Crystal  Symmetry  System  Theory  Remark  Result  measured
ZrS3  Cmcm, #63  under 1.5 GPa  optB86b-vdW  -  hole effective mass (harmonic mean over directions) 1.182 m0  ZrS3 (P21/m) at ambient pressure: hole mass = 0.49 m_e (along a, nano-ARPES)
Al6Si5  R-3c, #167  -  SCAN  -  hole effective mass (harmonic mean over directions) 0.370 m0  -
Zn4O3S  I-42m, #121  -1.6% strain applied along the [110] axis  r2SCAN  -  hole effective mass (harmonic mean over directions) 0.511 m0; E_strained − E_unstrained 1.143 meV atom⁻¹; stress along the uniaxial loading direction (positive for tension) -1.677 GPa  -
NbGaO4  C2/m, #12  (001) plane strained biaxially by +1.5%  PBEsol  doubtful  hole effective mass (harmonic mean over directions) 2.730 m0  -
In2SSeTe  Pm, #6  -  r²SCAN+rVV10  -  hole effective mass (harmonic mean over directions) 0.450 m0  -
RhMnHfGe  F-43m, #216  -  r2SCAN  -  hole effective mass (harmonic mean over directions) 0.252 m0; Voigt–Reuss–Hill shear modulus 95.36 GPa; Young's modulus (Voigt–Reuss–Hill average) 247.9 GPa; elastic stiffness constant C11 342.5 GPa; elastic stiffness constant C12 138.7 GPa  -
AgF2H  R-3m, #166  (0001) plane strained biaxially by -1%  LDA  doubtful  hole effective mass (harmonic mean over directions) 5.341 m0  -
CO2  P42/mnm, #136  under 1.5 GPa  rVV10  doubtful: two programs disagree under rVV10  hole effective mass (harmonic mean over directions) 2.470 m0  -